Calculated properties

Task: estimate the PBE result for SnCs2ICl5 in I4mm, tetragonal ((100) plane strained biaxially by +3%, remaining dimensions unchanged).
Answer: average distance from each atom to its closest neighbor 2.849 Å, d_min(Cl–first shell) 2.469 Å and longest Cl–neighbour distance in the first coordination sphere 2.494 Å

Task: estimate the PBEsol result for boron orthophosphate in P1, triclinic (ε_biax = -1% in the (001) plane).
Answer: directionally averaged hole effective mass (harmonic mean) 4.481 mₑ, energy relative to the unstrained structure 1.064 meV/atom and average in-plane stress (σ_xx + σ_yy)/2 (tensile > 0) -1.554 GPa

Q: What does MACE-MPA-0 (machine-learned potential) give for Hf2PbSrO6 in Pmm2, orthorhombic?
A: The lowest zone-center optical phonon frequency (negative if imaginary) is -102.0 1/cm.

Q: What does SCAN give for AlHgSc6C2 in P4/mmm, tetragonal?
A: The density of states N(E) averaged over approximately E_F ± 0.2 eV is 0.584 states/eV per atom.

Q: What does HSE06@PBE give for a sheet of GaTlSSe (remark: doubtful)?
A: The ionization potential (IP) is 6.1 eV.

Task: estimate the PBEsol result for Na2TaNbO6 in R3 (-1% biaxial strain in the (0001) plane).
Answer: unit-cell parameter a 5.437 Å, lattice constant c 13.76 Å, crystal density 5.881 g/cc, average distance from each atom to its closest neighbor 2.007 Å, d_min(Ta–first shell) 1.921 Å and longest Ta–neighbour distance in the first coordination sphere 2.047 Å

Task: estimate the LDA result for Pb2Si3C3Sn2 in R3m (at 16 GPa).
Answer: relative volume change -12.94 %

Task: estimate the LDA result for Pb5SSeTe3 in I4mm, tetragonal.
Answer: lowest zone-center optical phonon frequency (negative if imaginary) -72.95 1/cm

Task: estimate the r2SCAN result for Sc5InN6 in Cmmm (+2% biaxial strain in the (100) plane).
Answer: unit-cell parameter a 4.483 Å, lattice constant b 13.90 Å, lattice constant c 4.627 Å, crystal density 4.880 g/cc, average distance from each atom to its closest neighbor 2.238 Å and d_min(In–first shell) 2.241 Å

Task: estimate the PBE result for Fe7Ni in Cmmm.
Answer: volume per atom 11 Å3/atom

Q: What does PBEsol give for CsSrI3 in Pm-3m?
A: The conduction-band effective mass is 0.33 mₑ.

Q: What does vdW-DF-cx give for BiTaO4 in Cmmm (remark: without LO-TO splitting)?
A: The highest-frequency Γ mode without LO–TO splitting is 764 1/cm.

Q: What does MACE-MPA-0 (machine-learned potential) give for Sn2Cu3Ni3 in R3m, rhombohedral?
A: The formation energy per atom is 0.0 eV/atom.

Q: What does r2SCAN give for titanium(III) phosphide in Fm-3m, cubic?
A: The density of states N(E) averaged over approximately E_F ± 0.2 eV is 0.632 states/eV per atom, the mean Fermi velocity ⟨v_F⟩ is 5.345 10⁵ m/s, the Hill shear modulus is 91.11 GPa, the VRH Young's modulus is 225.4 GPa, the elastic stiffness coefficient c11 is 336.9 GPa and the elastic stiffness coefficient c12 is 45.63 GPa.

Q: What does r2SCAN give for Co4HfZrSi4 in C2/m?
A: The density of states N(E) averaged over approximately E_F ± 0.2 eV is 0.439 states/eV per atom.

Experiment gives unstrained LiNbO3 (R3c) a band gap of 3.97 eV (optical absorption edge).
Task: estimate the HSE06 result for ferroelectric lithium metaniobate in R3c, rhombohedral (ε_biax = -1.5% in the (0001) plane).
Answer: calculated bandgap energy 4.9 eV

Q: What does MACE-MPA-0 (machine-learned potential) give for NbMo2CrN4 in P-6m2?
A: The lowest zone-center optical phonon frequency (negative if imaginary) is 96.11 1/cm.

Q: What does LDA give for strontium titanium oxide in R3m, rhombohedral (ε_biax = +1.5% in the (11-20) plane) (remark: doubtful: the cells may differ in a second way, such as a distortion that only some of them made, so their differences needn't come from the stated change)?
A: The energy relative to the unstrained structure is 5.135 meV/atom.

Task: estimate the MACE-MPA-0 (machine-learned potential) result for NbSi5C6 in P3m1 (remark: doubtful: the cell is unstable against strain in DFT).
Answer: Hill shear modulus 123.2 GPa, VRH Young's modulus 306.8 GPa, elastic stiffness coefficient c11 381.9 GPa, elastic stiffness coefficient c12 124.9 GPa, elastic stiffness coefficient c13 93.62 GPa and elastic stiffness coefficient c33 418.2 GPa

Q: What does r2SCAN give for Ba2SeS in P4/mmm, tetragonal (ε_biax = +3.6% in the (001) plane)?
A: The energy relative to the unstrained structure is 25.32 meV/atom and the average in-plane stress (σ_xx + σ_yy)/2 (tensile > 0) is 2.918 GPa.

Q: What does PBE give for Sn2NiCu5 in Pmm2, orthorhombic (ε_[010] = +0.8%, uniaxial)?
A: The volume per atom is 14 Å3/atom.

In experiments on unstrained ZnS (F-43m), the highest zone-centre phonon is 278 cm⁻¹ (at 16 K, by Raman scattering).
Task: estimate the PBEsol result for 4H-zinc(II) sulfide (ε_biax = -1.6% in the (0001) plane) (remark: without LO-TO splitting).
Answer: highest-frequency Γ mode without LO–TO splitting 346 1/cm

Q: What does SCAN give for tin(II) oxide in Fm-3m, cubic (remark: doubtful: it includes the strain energy of another functional's geometry)?
A: The energy relative to the Cmce phase (form 1) is 467.8 meV/atom.

Task: estimate the PBE result for MnWP2Br2 in P-6m2, hexagonal.
Answer: net spin moment 0.8 Bohr magnetons per atom

Q: What does PBEsol give for LaGaO3 in Imma?
A: The longest La–neighbour distance in the first coordination sphere is 2.498 Å.

Q: What does MACE-MPA-0 (machine-learned potential) give for C15 CaPd2 in Fd-3m (remark: without LO-TO splitting)?
A: The highest-frequency Γ mode without LO–TO splitting is 220 1/cm.

Q: What does LDA give for BaAg2S2 in P-3m1?
A: The elastic stiffness coefficient c33 is 122.1 GPa, the elastic stiffness coefficient c44 is 13.36 GPa, the ν_VRH is 0.367, the longitudinal wave speed c_L in a polycrystal is 4.120 km/s, the v_t (polycrystal) is 1.886 km/s and the elastic Debye temperature θ_D is 225.2 K.

Task: estimate the HSEsol result for In3Sc2Y3N8 in Pm, monoclinic (ε_[010] = -1.5%, uniaxial).
Answer: calculated bandgap energy 2.2 eV

Q: What does PBE give for Ni3PdSi4 in Pm, monoclinic ((001) plane strained biaxially by +3%, remaining dimensions unchanged)?
A: The density of states N(E) averaged over approximately E_F ± 0.2 eV is 0.274 states/eV per atom.

Q: What does PBE give for TaPb2FeO6 in Pmm2, orthorhombic?
A: The formation energy per atom is -1.8 eV/atom.

Q: What does r2SCAN give for LaKSiS4 in P2_1/m, monoclinic (ε_biax = -1.2% in the (001) plane)?
A: The longest Si–neighbour distance in the first coordination sphere is 2.138 Å and the lattice strain Δd/d_0 of the (001) planes is 0.820 %.

Task: estimate the PET-MAD-S 1.6+D3(BJ) (machine-learned potential) result for CuAu-ordered GaAlN2 (ε_biax = +2% in the (001) plane).
Answer: lowest zone-center optical phonon frequency (negative if imaginary) 269.4 1/cm